Calculated properties

WC-type NTa, +2.4% uniaxial strain along [0001] by PET-OMat-S (machine-learned potential) => atomic volume 11 Å^3/atom [lab value: unstrained NTa (P-6m2): volume 10.78 Å³/atom (diffraction)]